DFT results

GFN1-xTB (tight binding) predicts that SnSi4CGe4 (No. 160) (under 9 GPa) has a calculated band gap of 0.00 eV.
GGA-PBE gives NdY2O4Cl (No. 123) a magnetic moment of 0.37 μB/atom.
rev-vdW-DF2 gives Sn7ZnO8 (No. 8) (+1% uniaxial deformation along [100]) a longest Sn–X distance (X = first-shell neighbor) of 2.396 Å and a mean lateral strain ε_lat of -0.243 %.
GGA-PBE gives ZnSn2GeO4 (No. 8) a volume of 17.1 Å^3/atom.
rSCAN gives WReS4 (P-6m2) a density of states N(E) averaged over approximately EF ± 0.2 eV of 0.382 states/eV per atom, a DOS spin polarization near EF of 70.84 % and a highest spin moment of any atom of 0.712 Bohr magnetons.
PET-MAD-S 1.6 (machine-learned potential) predicts that PtPdSi2 (Pmn21) (+2.4% uniaxial strain along [100], other dimensions held) has a strain energy Es of 5.415 meV atom⁻¹ and an axial stress under uniaxial loading (tensile positive) of 4.763 GPa.
GGA-PBE predicts that Ta2NbVO10 (No. 6) (+2% (100) biaxial strain) has a strain energy Es of 12.85 meV atom⁻¹ and a mean in-plane stress σ∥ (positive = tensile) of 7.466 GPa.
GGA-PBE predicts that Pt3Zn3AlIn (No. 38) has a density of states N(E) averaged over approximately EF ± 0.2 eV of 0.291 states/eV per atom.
rev-vdW-DF2 predicts that ordered MoS0.5Se1.5 (No. 187) (remark: doubtful: it includes the strain energy of another functional's geometry) has a total energy with respect to the P3m1-ordered phase of 3.061 meV atom⁻¹.
r²SCAN predicts that LuYO2F2 (No. 160) has a CBM effective mass of 1.36 m_e.
LDA predicts that trigonal Te (No. 152) (ε_biax = -1.5% in the (10-10) plane, all other strains zero) has a lowest ω_opt(Γ) (< 0 if imaginary) of 79.41 1/cm.
LDA gives zinc-blende GaN (No. 216) (under 1.5 GPa) a volume of 11.0 Å^3/atom. Measurements on GaN (P63mc) at ambient pressure find a volume of 11.52 Å³/atom (diffraction).
GGA-PBEsol gives NaFeO2 (No. 12) (-2% uniaxial deformation along [001]) a volume of 10.3 Å^3/atom. In experiments on unstrained NaFeO2 (Pna21), the volume is 13.60 Å³/atom (diffraction).
LDA predicts that NaCl-type ZnSe has a bulk modulus K of 93 GPa. In the lab, ZnSe (F-43m) shows a bulk modulus of 62.4 GPa.
GGA-PBE gives Zn2Ta2O7 (C2/m) (remark: doubtful) a reciprocal of the direction-averaged inverse hole effective mass of 4.492 m_e.
GGA-PBEsol gives PtNiSi (No. 194) (under 5 GPa) an electronic density of states at the Fermi level N(EF) of 0.522 states/eV per atom.
HSE06@PBE predicts that AlYO3 (P3m1) (+2% biaxial strain in the (0001) plane, other dimensions held) has a calculated Eg^dir of 4.421 eV.
GGA-PBE gives SrSnSe3 (No. 186) a volume of 30.0 Å^3/atom.
LAK gives Al4P3Sb (Cm) (+3.6% shear strain between [010] and [001]) a CBM effective mass of 0.36 m_e.
GGA-PBEsol predicts that RbCuTiN2 (No. 115) has a unit cell dimension a of 3.565 Å, a c of 6.423 Å, a mass per unit volume of 4.575 g/cm³, an average nearest-neighbor distance of 2.188 Å, a shortest Cu–neighbor distance in the first coordination shell of 2.011 Å and a longest Cu–X distance (X = first-shell neighbor) of 2.011 Å.
GGA-PBEsol predicts that ordered Sn0.1Si0.4Ge0.5 (No. 160) (-0.8% uniaxial deformation along [0001]) has a mean lateral strain ε_lat of 0.165 %.
GGA-PBE gives β-Ge3N4 (No. 176) (+1% uniaxial deformation along [0001]) a mean lateral strain ε_lat of -0.196 %.
GFN1-xTB (tight binding) predicts that ordered Sn0.25Si0.75 (No. 156) (+1.6% (0001) biaxial strain) has a strain energy Es of 4.926 meV atom⁻¹ and a mean in-plane stress σ∥ (positive = tensile) of 2.093 GPa.
r²SCAN+rVV10 gives ordered Sn0.125Ge0.875S (No. 8) a reciprocal of the direction-averaged inverse hole effective mass of 1.149 m_e.